First-principles data

Crystal	Symmetry	System	measured	Functional	Result
hexagonal NaCoSnO4	No. 174	non-spin-polarized	-	r2SCAN meta-GGA	ΔHf -1.63 eV atom⁻¹
orthorhombic TlCuZrS3	No. 63	-	-	r²SCAN+rVV10	total magnetic moment per atom 0.00 μB/atom
monoclinic Mn2O3(OH)	No. 6	-	-	r²SCAN+U	ΔHf -1.72 eV atom⁻¹
orthorhombic BaPdTe2	No. 63	-	-	r²SCAN+rVV10	total magnetic moment per atom 0.00 μB/atom
KMn2O4	Pm	-	-	r²SCAN+U	calculated smallest direct gap 1.36 eV
Li2Ti6H7	Fm-3m	-	-	r2SCAN meta-GGA	total magnetic moment per atom 0.18 μB/atom
MoGe2	Pnma	-	-	r2SCAN meta-GGA	total magnetic moment per atom 0.00 μB/atom
orthorhombic Cs2NaAlSb2	No. 72	-	-	HSE06 under pressure (with r²SCAN's cells and pressures)	volume deformation potential aV of the HSE06 gap -0.62 eV; volume deformation potential aV of the smallest direct HSE06 gap -0.62 eV
tetragonal potassium hexachloropalladate(IV)	No. 139	-	K2PdCl6 (Fm-3m): formation enthalpy = -1187 kJ/mol (single crystal, 298 K)	r2SCAN meta-GGA	ΔHf -1.29 eV atom⁻¹
KCu3Te2	P63/mmc	-	-	HSE06 hybrid DFT	calculated band gap 1.85 eV
monoclinic FeAl3O6	No. 8	-	-	r²SCAN+U	K0 193 GPa
tetragonal CeEuAl2O6	No. 123	-	-	DFT (PBE)	ΔHf -3.11 eV atom⁻¹
BaCoGe2O6	I4/m	-	-	r²SCAN+U	total magnetic moment per atom 0.00 μB/atom
tetragonal YMoO4	No. 88	-	-	r2SCAN meta-GGA	V/N 12.4 Å³ per atom
monoclinic PbCr3O6	No. 12	-	-	r²SCAN+rVV10	total magnetic moment per atom 0.00 μB/atom
RbBiHf2O6	R3	-	-	HSEsol	V/N 14.1 Å³ per atom
Co3FeSe8	R-3	-	-	r2SCAN meta-GGA	ΔHf -0.30 eV atom⁻¹
MnVBr4	P21/c	-	-	r²SCAN+U	ΔHf -1.18 eV atom⁻¹
half-Heusler ScNiBi	F-43m	-	-	DFT (PBE)	total magnetic moment per atom 0.00 μB/atom
trigonal CaMg2Bi2	No. 164	-	density = 5.8 g/cm³ (Al2CaSi2 type, direct density measurement)	r²SCANh	calculated smallest direct gap 1.49 eV; calculated band gap with SOC 0.87 eV; crystal density 5.61 g cm⁻³; formation energy with respect to competing phases -93 meV/atom
hexagonal zirconium nitride	No. 194	non-spin-polarized	ZrN (Fm-3m): formation enthalpy = -355.6 kJ/mol	r2SCAN meta-GGA	ΔHf -1.81 eV atom⁻¹
Fr4Sn2S5	P-1	-	-	r2SCAN meta-GGA	V/N 41.3 Å³ per atom
monoclinic Rb2GeSe3	No. 12	-	-	HSEsol	calculated smallest direct gap 2.55 eV; crystal density 3.92 g cm⁻³; formation energy with respect to competing phases -21 meV/atom
rhombohedral CrVMoO7	No. 146	-	CrVMoO7 (P-1): volume = 13.91 Å³/atom (153 K, diffraction)	r²SCAN+U	V/N 16.9 Å³ per atom
rhombohedral Na2MnH2O	No. 160	-	-	r2SCAN meta-GGA	V/N 12.4 Å³ per atom
monoclinic PdPtBe2	No. 4	-	-	r2SCAN meta-GGA	V/N 11.7 Å³ per atom
triclinic lanthanum cobaltite	No. 2	-	LaCoO3 (R-3c): band gap = 0.3 eV	r²SCANh	calculated band gap 1.78 eV
monoclinic Cs2RbK(O2)2	No. 5	-	-	HSE06 hybrid DFT	calculated smallest direct gap 3.51 eV
ZrRhAs	F-43m	-	-	r2SCAN meta-GGA	V/N 18.6 Å³ per atom
monoclinic Ba2Ca3Gd2Te8	No. 3	transition: Curie	-	r²SCAN+rVV10 fit to orders, mean field	mean-field TC from exchange constants fitted to the energies of magnetic configurations 20 K
tetragonal LiV4O5	No. 87	-	-	r2SCAN meta-GGA	site magnetic moment (max.) 1.91 Bohr magnetons; saturation magnetization 0.00 T; absolute spin polarisation at the Fermi level 0.0 %; FM stabilisation energy against the most favourable competing order -305 meV per magnetic atom
LiTlO	Pmmn	-	-	r²SCAN+rVV10	E_exf 24.4 meV Å⁻²; single-layer E_vac − E_VBM (E_vac − EF for a metal) 4.99 eV; net sheet magnetisation of a free-standing layer 0 μB per nm²; calculated smallest direct bandgap minus fundamental bandgap of an isolated layer 0.69 eV; calculated bandgap difference ΔEg (isolated layer minus bulk crystal) -0.05 eV